DFT results

the RPA on the volume (on r2SCAN's orbitals) gives beta1-NiZn (space group P4/mmm) a volume in the random-phase approximation of 11.92 Å³/atom. Experiment gives it a volume of 12.19 Å³/atom (diffraction).
the RPA on the volume (on r2SCAN's orbitals) gives Ti₃NbC (space group No. 12) a volume in the random-phase approximation of 15.01 Å³/atom.
the RPA on the volume (on r2SCAN's orbitals) gives Hg₂SeS (space group No. 115) a volume in the random-phase approximation of 27.32 Å³/atom.
the RPA on the volume (on r2SCAN's orbitals) predicts that TaNb5C4 (space group C2/m) has a volume in the random-phase approximation of 12.92 Å³/atom.
the RPA on the volume (on r2SCAN's orbitals) gives Nb3Se2 (space group I4/mmm) a volume in the random-phase approximation of 19.30 Å³/atom.
the RPA on the volume (on r2SCAN's orbitals) gives K₂AuGa (space group No. 160) a volume in the random-phase approximation of 37.62 Å³/atom.